We ran r2SCAN on Ti6InBi (P-6m2) and found that its volume is 18.3 Å³ per atom.

When tetragonal GaO2SY (P4mm) is calculated with PBEsol, the hole mass (harmonic mean over directions) is 0.693 m_e, the shear modulus (Hill average) is 56.19 GPa, the Young's modulus (Hill average) is 144.7 GPa, the elastic constant C11 is 203.9 GPa and the elastic constant C12 is 108.4 GPa.

We ran PET-OMat-S (machine-learned potential) on tetragonal ordered Mg0.5Zn0.5PbAs2 (I-4) ([100] axis strained uniaxially by +2.4%) and found that its energy relative to the unstrained cell is 1.690 meV/atom and its uniaxial stress, positive in tension is 0.782 GPa.

When tetragonal Ag5Cu3 (P4/mmm) ([110] axis strained uniaxially by -1.5%) is calculated with r2SCAN, the calculated band gap is 0.00 eV.

We ran r2SCAN on rhombohedral Au2Zn3 (R-3m) (in the Pd2Zn3 lattice) and found that its density of states within about 0.2 eV of the Fermi level is 0.204 states/eV per atom.

We ran r2SCAN on tetragonal AgHfNb (P4/nmm) and found that its volume is 18.9 Å³ per atom.

We ran HSEsol on CuScAl4O8 (R3m) (remark: doubtful) and found that its hole mass (harmonic mean over directions) is 5.081 m_e.

When cubic HRb (Pm-3m) is calculated with AFQMC, the volume is 22.1 Å³ per atom. Experiment gives HRb (Fm-3m) a volume of 27.50 Å³/atom (diffraction).

We ran PBEsol on tetragonal SnW (I4/mmm) and found that its density is 12.40 g/cm³, its mean distance to the nearest neighbour is 2.779 Å, its lattice constant a is 3.198 Å, its lattice constant c is 15.84 Å and its mean distance from the W site to its 13 nearest neighbours is 2.941 Å.

We ran SevenNet-0+D3(BJ) (machine-learned potential) on trigonal ordered Mg0.5Cd0.25Hg0.25Te (P3m1) (remark: without LO-TO splitting) and found that its top optical phonon is 255 cm⁻¹.

When Rb2BaThTe4 (P2/m) is calculated with HSE06, the calculated band gap is 2.02 eV.

We ran PBEsol on B2 MgTl (Pm-3m) and found that its energy of formation is -0.09 eV per atom. In the lab, MgTl (Pm-3m) shows a formation enthalpy of -12 kcal/mol (298 K).

We ran r2SCAN on orthorhombic AlGa5N6 (Cmmm) ((001) in-plane biaxial strain of +2%) and found that its longest distance from Al to its first shell of neighbours is 2.136 Å and its strain normal to the (001) plane is -1.820 %.

When tetragonal ordered Mg0.75Zn0.25ZrRh (I4mm) is calculated with r2SCAN, the density of states within about 0.4 eV of the Fermi level is 0.588 states/eV per atom, the highest zone-centre vibration of the computed cell is 317.9 cm⁻¹ and the energy of mixing from MgZrRh and ZnZrRh in the P4/nmm structure is 1.252 meV/atom.

When orthorhombic ordered Sc0.5Ga0.5N (Pmn2_1) is calculated with LDA, the volume is 12.4 Å³ per atom.

We ran PBEsol on tetragonal CaGePd2Si (I4mm) and found that its density of states within about 0.2 eV of the Fermi level is 0.519 states/eV per atom, its shear modulus (Hill average) is 36.29 GPa, its Young's modulus (Hill average) is 97.85 GPa, its elastic constant C11 is 153.9 GPa, its elastic constant C12 is 62.10 GPa and its elastic constant C13 is 93.85 GPa.

We ran PBEsol on tetragonal AuO2Sc2 (I4/mmm) and found that its energy of formation is -2.58 eV per atom.

We ran LDA (VWN)+SOC on tetragonal CaRh2Sc (P4/mmm) and found that its calculated band gap is 0.00 eV.

We ran AK13 on wolframite-type NbO4Sc (P2/c) ([001] axis strained uniaxially by -1%) and found that its mean electronic relative permittivity is 5.013 and its long-wavelength refractive index (mean over directions) is 2.239.

When orthorhombic CO2 (Pna2_1) is calculated with r2SCAN, the bulk modulus is 149 GPa. When CO2 (I, Pa-3) is measured, the bulk modulus is 6.1 GPa.

When orthorhombic Ag2Y3 (Cmmm) is calculated with PET-OMAD-S (machine-learned potential) (remark: without LO-TO splitting), the top optical phonon is 159 cm⁻¹.

When tetragonal AlMoNbRh (P4mm) is calculated with PBEsol, the lowest optical phonon at the zone centre (negative if imaginary) is 65.95 cm⁻¹.

When orthorhombic CSi3 (Imm2) is calculated with r²SCAN+SOC, the density of states within about 0.2 eV of the Fermi level is 0.093 states/eV per atom.

We ran HSE06 on monoclinic ordered LaYP0.5Sb0.5Bi (P2/m) ((100) in-plane biaxial strain of -2.4%) and found that its density of states within about 0.2 eV of the Fermi level is 0.092 states/eV per atom, its energy relative to the unstrained cell is 11.91 meV/atom and its mean in-plane stress, positive in tension is -2.590 GPa.